DFT results

| formula | symmetry | system | theory | volume [Å³ per atom] | observed |
|---|---|---|---|---|---|
| Mg3Cu2ZnSi2 | P3m1 | - | r²SCAN+rVV10 | 16 | - |
| tetragonal Al4NAs2Sb | I-4 | - | PBEsol | 20 | - |
| rhombohedral CsK2InCl6 | R3 | +1% (0001) biaxial strain | r²SCAN | 35 | - |
| rhombohedral Na2SnTeO6 | R3 | - | MACE-MPA-0 (machine-learned potential) | 14 | Na2SnTeO6 (P21/c): volume = 11.35 Å³/atom (diffraction) |
| monoclinic La3Y3InGa2Ge3 | C2 | -3% (001) biaxial strain | PET-OMat-S (machine-learned potential) | 25 | - |
| orthorhombic BaSrAg4Ge2Si2 | Amm2 | - | r²SCAN | 22 | - |
| orthorhombic Nb3Ru6In2Ga | Immm | - | r²SCAN+SOC | 15 | - |
| Cu2ZnSnS4 | P-42m | -2.4% biaxial strain in the (001) plane | r²SCAN | 19 | unstrained Cu2ZnSnS4 (I-4): volume = 20.02 Å³/atom (293 K, diffraction) |
| orthorhombic InSnF5 | Immm | - | PBEsol | 20 | - |
| tetragonal ZrNbAl | I4/mmm | - | HSE06 | 19 | - |
| monoclinic LaNbSe4 | P2/c | - | PBEsol | 26 | - |
| Ag3PS4 | Pmn21 | - | OFR2 | 21 | volume = 21.32 Å³/atom (diffraction) |
| tetragonal KAuSe2 | P4/mbm | -3% (100) biaxial strain | PET-MAD-S 1.6 (machine-learned potential) | 27 | unstrained KAuSe2 (P4/mbm): volume = 27.16 Å³/atom (diffraction) |
| tetragonal Zr4AlGe | I422 | - | SCAN+rVV10 | 20 | - |
| trigonal BaMgCu2P2 | P-3m1 | -1% (11-20) biaxial strain | HSE12s | 19 | - |
| tetragonal Si5C | I-4m2 | P = 10 GPa | GFN1-xTB (tight binding) | 17 | - |